DFT results

* trigonal CaMgZnP2 in P3m1, temperature: 300: Boltzmann equation in r²SCAN+rVV10 mean phonon thermal conductivity κph at 300 K calculated using r2SCAN with van der Waals corrections 4.47 W m⁻¹ K⁻¹, smallest eigenvalue of the κL tensor at 300 K (r2SCAN-BTE) 3.61 W m⁻¹ K⁻¹, lattice thermal conductivity anisotropy ratio κ_max/κ_min at 300 K (BTE, r2SCAN) 1.36, mean phonon Γ/ω at 300 K (r2SCAN BTE) 1.98 %, wave-like tunneling fraction of the lattice thermal conductivity at 300 K from the Boltzmann transport equation with r2SCAN 2.72 %
* chalcopyrite silver gallium sulfide in I-42d, temperature: 300: Boltzmann equation in r²SCAN+rVV10 mean phonon thermal conductivity κph at 300 K calculated using r2SCAN with van der Waals corrections 0.97 W m⁻¹ K⁻¹, smallest eigenvalue of the κL tensor at 300 K (r2SCAN-BTE) 0.86 W m⁻¹ K⁻¹, lattice thermal conductivity anisotropy ratio κ_max/κ_min at 300 K (BTE, r2SCAN) 1.18, mean phonon Γ/ω at 300 K (r2SCAN BTE) 3.50 %, wave-like tunneling fraction of the lattice thermal conductivity at 300 K from the Boltzmann transport equation with r2SCAN 13.00 %; vs experiment: thermal conductivity = 1.4 W/(m K) (chalcopyrite)
* ScInTe3 in R3m, temperature: 300: Boltzmann equation in r²SCAN+rVV10 mean phonon thermal conductivity κph at 300 K calculated using r2SCAN with van der Waals corrections 4.18 W m⁻¹ K⁻¹, smallest eigenvalue of the κL tensor at 300 K (r2SCAN-BTE) 1.30 W m⁻¹ K⁻¹, lattice thermal conductivity anisotropy ratio κ_max/κ_min at 300 K (BTE, r2SCAN) 4.33, mean phonon Γ/ω at 300 K (r2SCAN BTE) 1.20 %, wave-like tunneling fraction of the lattice thermal conductivity at 300 K from the Boltzmann transport equation with r2SCAN 1.00 %
* luzonite Cu3AsS4, temperature: 300: Boltzmann equation in r²SCAN+rVV10 (remark: without scattering by electrons) mean phonon thermal conductivity κph at 300 K calculated using r2SCAN with van der Waals corrections 5.65 W m⁻¹ K⁻¹, smallest eigenvalue of the κL tensor at 300 K (r2SCAN-BTE) 5.16 W m⁻¹ K⁻¹, lattice thermal conductivity anisotropy ratio κ_max/κ_min at 300 K (BTE, r2SCAN) 1.14; vs experiment: Cu3AsS4 (phase not stated): thermal conductivity = 3.02 W/(m K) (300 K)
* Zn3MnS4 in I-42m, temperature: 300: Boltzmann equation in r²SCAN+rVV10 (remark: without scattering by spins) mean phonon thermal conductivity κph at 300 K calculated using r2SCAN with van der Waals corrections 24.99 W m⁻¹ K⁻¹, smallest eigenvalue of the κL tensor at 300 K (r2SCAN-BTE) 24.38 W m⁻¹ K⁻¹, lattice thermal conductivity anisotropy ratio κ_max/κ_min at 300 K (BTE, r2SCAN) 1.04
* chalcopyrite copper gallium telluride in I-42d, temperature: 300: Boltzmann equation in r²SCAN+rVV10 mean phonon thermal conductivity κph at 300 K calculated using r2SCAN with van der Waals corrections 13.13 W m⁻¹ K⁻¹, smallest eigenvalue of the κL tensor at 300 K (r2SCAN-BTE) 13.07 W m⁻¹ K⁻¹, lattice thermal conductivity anisotropy ratio κ_max/κ_min at 300 K (BTE, r2SCAN) 1.01, mean phonon Γ/ω at 300 K (r2SCAN BTE) 1.00 %, wave-like tunneling fraction of the lattice thermal conductivity at 300 K from the Boltzmann transport equation with r2SCAN 1.22 %; vs experiment: thermal conductivity = 5.5 W/(m K) (polycrystal, 97% dense, 300 K, absolute steady-state method)
* tetragonal Cd4TeSeS2 in I-4, temperature: 300: Boltzmann equation in r²SCAN+rVV10 mean phonon thermal conductivity κph at 300 K calculated using r2SCAN with van der Waals corrections 4.07 W m⁻¹ K⁻¹, smallest eigenvalue of the κL tensor at 300 K (r2SCAN-BTE) 3.97 W m⁻¹ K⁻¹, lattice thermal conductivity anisotropy ratio κ_max/κ_min at 300 K (BTE, r2SCAN) 1.04, mean phonon Γ/ω at 300 K (r2SCAN BTE) 2.11 %, wave-like tunneling fraction of the lattice thermal conductivity at 300 K from the Boltzmann transport equation with r2SCAN 2.14 %
* monoclinic Cu2InS3 in Cc, temperature: 300: Boltzmann equation in r²SCAN+rVV10 (remark: without scattering by electrons; metallic, and in good metals electrons carry most of the heat; the lattice part leaves out scattering by electrons, so may be too high) mean phonon thermal conductivity κph at 300 K calculated using r2SCAN with van der Waals corrections 12.63 W m⁻¹ K⁻¹, smallest eigenvalue of the κL tensor at 300 K (r2SCAN-BTE) 11.99 W m⁻¹ K⁻¹, lattice thermal conductivity anisotropy ratio κ_max/κ_min at 300 K (BTE, r2SCAN) 1.11
* orthorhombic HgCdTeSe in I212121, temperature: 300: Boltzmann equation in r²SCAN+rVV10 mean phonon thermal conductivity κph at 300 K calculated using r2SCAN with van der Waals corrections 0.572 W m⁻¹ K⁻¹, smallest eigenvalue of the κL tensor at 300 K (r2SCAN-BTE) 0.44 W m⁻¹ K⁻¹, lattice thermal conductivity anisotropy ratio κ_max/κ_min at 300 K (BTE, r2SCAN) 1.48, mean phonon Γ/ω at 300 K (r2SCAN BTE) 7.19 %, wave-like tunneling fraction of the lattice thermal conductivity at 300 K from the Boltzmann transport equation with r2SCAN 17.66 %
* Mg3ZnSe4 in Pmn21, temperature: 300: Boltzmann equation in r²SCAN+rVV10 mean phonon thermal conductivity κph at 300 K calculated using r2SCAN with van der Waals corrections 11.91 W m⁻¹ K⁻¹, smallest eigenvalue of the κL tensor at 300 K (r2SCAN-BTE) 11.52 W m⁻¹ K⁻¹, lattice thermal conductivity anisotropy ratio κ_max/κ_min at 300 K (BTE, r2SCAN) 1.07, mean phonon Γ/ω at 300 K (r2SCAN BTE) 0.81 %, wave-like tunneling fraction of the lattice thermal conductivity at 300 K from the Boltzmann transport equation with r2SCAN 1.07 %
* MgHgTe2 in I-42d, temperature: 300: Boltzmann equation in r²SCAN+rVV10 mean phonon thermal conductivity κph at 300 K calculated using r2SCAN with van der Waals corrections 0.70 W m⁻¹ K⁻¹, smallest eigenvalue of the κL tensor at 300 K (r2SCAN-BTE) 0.64 W m⁻¹ K⁻¹, lattice thermal conductivity anisotropy ratio κ_max/κ_min at 300 K (BTE, r2SCAN) 1.08, mean phonon Γ/ω at 300 K (r2SCAN BTE) 4.97 %, wave-like tunneling fraction of the lattice thermal conductivity at 300 K from the Boltzmann transport equation with r2SCAN 12.99 %
* tetragonal Zn2SiTe4 in I-4, temperature: 300: Boltzmann equation in r²SCAN+rVV10 mean phonon thermal conductivity κph at 300 K calculated using r2SCAN with van der Waals corrections 5.41 W m⁻¹ K⁻¹, smallest eigenvalue of the κL tensor at 300 K (r2SCAN-BTE) 4.06 W m⁻¹ K⁻¹, lattice thermal conductivity anisotropy ratio κ_max/κ_min at 300 K (BTE, r2SCAN) 1.50, mean phonon Γ/ω at 300 K (r2SCAN BTE) 0.80 %, wave-like tunneling fraction of the lattice thermal conductivity at 300 K from the Boltzmann transport equation with r2SCAN 1.00 %
* rhombohedral InGeTe3 in R-3, temperature: 300: Boltzmann equation in r²SCAN+rVV10 mean phonon thermal conductivity κph at 300 K calculated using r2SCAN with van der Waals corrections 1.8 W m⁻¹ K⁻¹, smallest eigenvalue of the κL tensor at 300 K (r2SCAN-BTE) 0.72 W m⁻¹ K⁻¹, lattice thermal conductivity anisotropy ratio κ_max/κ_min at 300 K (BTE, r2SCAN) 3.20, mean phonon Γ/ω at 300 K (r2SCAN BTE) 2.60 %, wave-like tunneling fraction of the lattice thermal conductivity at 300 K from the Boltzmann transport equation with r2SCAN 6.00 %; vs experiment: thermal conductivity = 0.78 W/(m K) (polycrystal, 295 K, laser flash with Dulong-Petit heat capacity)
* Cd3Te2S in Cmc21, temperature: 300: Boltzmann equation in r²SCAN+rVV10 mean phonon thermal conductivity κph at 300 K calculated using r2SCAN with van der Waals corrections 2.91 W m⁻¹ K⁻¹, smallest eigenvalue of the κL tensor at 300 K (r2SCAN-BTE) 2.81 W m⁻¹ K⁻¹, lattice thermal conductivity anisotropy ratio κ_max/κ_min at 300 K (BTE, r2SCAN) 1.09, mean phonon Γ/ω at 300 K (r2SCAN BTE) 2.37 %, wave-like tunneling fraction of the lattice thermal conductivity at 300 K from the Boltzmann transport equation with r2SCAN 3.17 %
* Al4SiC4 in Pnma, temperature: 300: Boltzmann equation in r²SCAN+rVV10 mean phonon thermal conductivity κph at 300 K calculated using r2SCAN with van der Waals corrections 19.02 W m⁻¹ K⁻¹, smallest eigenvalue of the κL tensor at 300 K (r2SCAN-BTE) 16.90 W m⁻¹ K⁻¹, lattice thermal conductivity anisotropy ratio κ_max/κ_min at 300 K (BTE, r2SCAN) 1.27, mean phonon Γ/ω at 300 K (r2SCAN BTE) 2.00 %, wave-like tunneling fraction of the lattice thermal conductivity at 300 K from the Boltzmann transport equation with r2SCAN 4.00 %
* tetragonal CuCd2GaTe4 in I-4, temperature: 300: Boltzmann equation in r²SCAN+rVV10 mean phonon thermal conductivity κph at 300 K calculated using r2SCAN with van der Waals corrections 4.63 W m⁻¹ K⁻¹, smallest eigenvalue of the κL tensor at 300 K (r2SCAN-BTE) 4.33 W m⁻¹ K⁻¹, lattice thermal conductivity anisotropy ratio κ_max/κ_min at 300 K (BTE, r2SCAN) 1.11, mean phonon Γ/ω at 300 K (r2SCAN BTE) 1.80 %, wave-like tunneling fraction of the lattice thermal conductivity at 300 K from the Boltzmann transport equation with r2SCAN 2.00 %
* Y2PbTe in R-3m, temperature: 300: Boltzmann equation in r²SCAN+rVV10 (remark: without scattering by electrons; metallic, and in good metals electrons carry most of the heat; the lattice part leaves out scattering by electrons, so may be too high) mean phonon thermal conductivity κph at 300 K calculated using r2SCAN with van der Waals corrections 8.68 W m⁻¹ K⁻¹, smallest eigenvalue of the κL tensor at 300 K (r2SCAN-BTE) 8.11 W m⁻¹ K⁻¹, lattice thermal conductivity anisotropy ratio κ_max/κ_min at 300 K (BTE, r2SCAN) 1.11
* tetragonal Cu2MgGeTe4 in I-4, temperature: 300: Boltzmann equation in r²SCAN+rVV10 mean phonon thermal conductivity κph at 300 K calculated using r2SCAN with van der Waals corrections 5.46 W m⁻¹ K⁻¹, smallest eigenvalue of the κL tensor at 300 K (r2SCAN-BTE) 5.19 W m⁻¹ K⁻¹, lattice thermal conductivity anisotropy ratio κ_max/κ_min at 300 K (BTE, r2SCAN) 1.08, mean phonon Γ/ω at 300 K (r2SCAN BTE) 1.61 %, wave-like tunneling fraction of the lattice thermal conductivity at 300 K from the Boltzmann transport equation with r2SCAN 1.14 %
* KLiCdTe2 in I-4m2, temperature: 300: Boltzmann equation in r²SCAN+rVV10 mean phonon thermal conductivity κph at 300 K calculated using r2SCAN with van der Waals corrections 0.93 W m⁻¹ K⁻¹, smallest eigenvalue of the κL tensor at 300 K (r2SCAN-BTE) 0.66 W m⁻¹ K⁻¹, lattice thermal conductivity anisotropy ratio κ_max/κ_min at 300 K (BTE, r2SCAN) 1.60, mean phonon Γ/ω at 300 K (r2SCAN BTE) 5.00 %, wave-like tunneling fraction of the lattice thermal conductivity at 300 K from the Boltzmann transport equation with r2SCAN 7.00 %
* rhombohedral GeSe2 (germanium diselenide) in R-3m: Boltzmann equation in r²SCAN+rVV10 (remark: without scattering by electrons) mean phonon thermal conductivity κph at 300 K calculated using r2SCAN with van der Waals corrections 5.4 W m⁻¹ K⁻¹
* tetragonal AgZn2InTe4 in I-4, temperature: 300: Boltzmann equation in r²SCAN+rVV10 mean phonon thermal conductivity κph at 300 K calculated using r2SCAN with van der Waals corrections 3.7 W m⁻¹ K⁻¹, smallest eigenvalue of the κL tensor at 300 K (r2SCAN-BTE) 3.58 W m⁻¹ K⁻¹, lattice thermal conductivity anisotropy ratio κ_max/κ_min at 300 K (BTE, r2SCAN) 1.05, mean phonon Γ/ω at 300 K (r2SCAN BTE) 1.74 %, wave-like tunneling fraction of the lattice thermal conductivity at 300 K from the Boltzmann transport equation with r2SCAN 2.35 %